DFT results

DFT (PBEsol) run on Al1 Mn6 Nb2 Ti3 (space group P3̄m1, No. 164) finished: bulk elastic modulus = 214 GPa
DFT (r2SCAN) run on Ba8 Cu3 Nb5 O24 (space group Amm2, No. 38) finished: bulk elastic modulus = 122 GPa
DFT (PBEsol) run on Cr1 Si2 (space group I4/mmm, No. 139) finished: bulk elastic modulus = 211 GPa; vs measured: Cr1 Si2 (P6222): bulk modulus = 172 GPa (single crystal)
r2SCAN+rVV10 run on N2 Pb1 Pm3 Tl1 Yb3 (space group R3̄m, No. 166) finished: bulk elastic modulus = 79 GPa
r2SCAN+U run on O1 V1 (space group P4₂/mmc, No. 131) finished: bulk elastic modulus = 160 GPa
DFT (r2SCAN) run on B1 H3 Mg1 (space group Pnma, No. 62) finished: bulk elastic modulus = 40 GPa
DFT (r2SCAN) run on Al1 Fe1 Si1 (space group Fdd2, No. 43) finished: bulk elastic modulus = 176 GPa
r2SCAN+U run on Fe1 Ga1 Ni1 O5 Zn1 (space group P3m1, No. 156) finished: bulk elastic modulus = 183 GPa
DFT (r2SCAN) run on Ir1 Ni1 (space group P4/mmm, No. 123) finished: bulk elastic modulus = 283 GPa
DFT (r2SCAN) run on Mn1 Mo1 (space group Fd3̄m, No. 227) finished: bulk elastic modulus = 136 GPa
r2SCAN+U run on Cu1 Ge1 Mn1 Na1 O4 (space group Pc, No. 7) finished: bulk elastic modulus = 94 GPa
r2SCAN+rVV10 run on Ag1 Lu1 Sr1 Te3 (space group Cmcm, No. 63) finished: bulk elastic modulus = 43 GPa
DFT (r2SCAN) run on B1 Be1 O6 Si1 Y1 (space group P1̄, No. 2) finished: bulk elastic modulus = 155 GPa
DFT (r2SCAN) run on WNiP (space group P-62m) finished: bulk elastic modulus = 272 GPa
r2SCAN+rVV10 run on chalcopyrite CdSnSb₂ finished: bulk elastic modulus = 45 GPa
DFT (r2SCAN) run on Be2 Ni1 (space group P3̄m1, No. 164) finished: bulk elastic modulus = 174 GPa
r2SCAN+rVV10 run on Cu1 Fr1 Se1 Te3 (space group P2₁2₁2₁, No. 19) finished: bulk elastic modulus = 17 GPa
DFT (r2SCAN) run on Al4 Fe1 Ru5 (space group P4/mmm, No. 123) finished: bulk elastic modulus = 224 GPa
DFT (r2SCAN) run on B1 Be8 C2 N1 (space group P4/mmm, No. 123) finished: bulk elastic modulus = 189 GPa
r2SCAN+rVV10 run on B-Ta₂O₅ finished: bulk elastic modulus = 142 GPa
DFT (r2SCAN) run on Co1 Fe2 Mn1 Pt4 (space group P4/mmm, No. 123) finished: bulk elastic modulus = 208 GPa
DFT (r2SCAN) run on Ti3Fe3N (space group Fd-3m) finished: bulk elastic modulus = 174 GPa
DFT (r2SCAN) run on VCrGaN (space group Pmma) finished: bulk elastic modulus = 150 GPa
DFT (r2SCAN) run on Be1 In2 S12 Si5 (space group P1, No. 1) finished: bulk elastic modulus = 28 GPa
DFT (r2SCAN) run on Co3 Cu4 Ni2 Pd1 (space group P4/mmm, No. 123) finished: bulk elastic modulus = 191 GPa
r2SCAN+U run on NaCu2O2 (space group C2/m) finished: bulk elastic modulus = 74 GPa
DFT (r2SCAN) run on Al1 Ge1 Mn2 (space group P4/mmm, No. 123) finished: bulk elastic modulus = 80 GPa
DFT (r2SCAN) run on Ag3 O12 V4 (space group C2, No. 5) finished: bulk elastic modulus = 54 GPa
DFT (r2SCAN) run on TaNbOs8 (space group P4/m) finished: bulk elastic modulus = 349 GPa
r2SCAN+U+rVV10 run on I6 K1 V2 (space group C2/m, No. 12) finished: bulk elastic modulus = 17 GPa
DFT (r2SCAN) run on Cd3RhO6 (space group Ia-3) finished: bulk elastic modulus = 140 GPa
DFT (r2SCAN) run on S1 V3 (space group P4₂/nbc, No. 133) finished: bulk elastic modulus = 215 GPa